We ran r²SCAN on Ge2Sb2S2Te3 (Cm) (at 2 GPa) and found that its longest distance from Sb to its first shell of neighbours is 3.170 Å and its change in volume is -7.755 %.
When orthorhombic Nb3Sb4Ta (Pmm2) is calculated with GGA-PBEsol, the formation energy is -0.10 eV/atom.
When monoclinic S3Se5Sn4 (Cm) is calculated with PBE+D3(BJ) (remark: doubtful), the mean electronic relative permittivity is 10.92 and the long-wavelength refractive index (mean over directions) is 3.304.
When tetragonal GeTeZr (P4/nmm) is calculated with LDA, the calculated band gap is 0.00 eV. As measured, GeTeZr (P4/nmm) has a band gap of 0 eV (tetragonal ZrSiS-type (PbFCl-type), metallic, no gap).
We ran r²SCAN on trigonal SSeTi (P3m1) (remark: doubtful: it includes the strain energy of another functional's geometry) and found that its formation energy is -1.38 eV/atom.
When Nb2MoN3 (P-6m2) is calculated with r²SCAN, the volume is 10.5 Å³/atom.
We ran PBE+U on orthorhombic AgMnO5V (Pmn2_1) and found that its volume is 14.0 Å³/atom.
When orthorhombic NiSiTi (+1.5% (100) biaxial strain) is calculated with GGA-PBE, the lattice constant a is 6.090 Å, the lattice constant b is 3.719 Å, the lattice constant c is 7.135 Å, the density is 5.534 g/cm³, the mean distance to the nearest neighbour is 2.423 Å and the shortest distance from Ni to its first shell of neighbours is 2.335 Å. Measurements on NiSiTi (Pnma) find a = 6.139 Å (powder, Guinier X-ray diffraction, on the paper's own axes).
We ran r2SCAN+D3(BJ) on orthorhombic AlBN2 (Pmm2) (at 4.5 GPa) and found that its mean electron effective mass is 0.46 m_e.
We ran HSE06@PBE on monoclinic S5Te3W4 (Pm) (at 4 GPa) (remark: doubtful: the step to a band edge, which was taken from another method's bands, may not hold here) and found that its calculated band gap is 0.78 eV.
When monoclinic CoGePtSi (Pm) is calculated with r²SCAN, the volume is 14.0 Å³/atom.
We ran PBE+D3(BJ) on monoclinic Hf4Se7Te (Pm) (+1% (001) biaxial strain) and found that its calculated band gap is 0.00 eV.
When SiS2 (P6222) is calculated with GLLB-SC, the calculated smallest direct gap is 3.634 eV.
When rhombohedral Ge2Pb3Se5 (R-3m) (at 1.5 GPa) is calculated with GGA-PBE, the calculated band gap is 0.00 eV. When Pb0.6Ge0.4Se (alloy, Fm-3m) at ambient pressure is measured, the band gap is 0.4 eV (295 K, optical absorption edge).
We ran HSEsol on cubic perovskite CaCl3Cs (Pm-3m) (-1.5% (110) biaxial strain) and found that its calculated smallest direct gap is 6.718 eV.
We ran PET-OMAD-S (machine-learned potential) on orthorhombic Al4TaTi (Amm2) and found that its volume is 15.9 Å³/atom.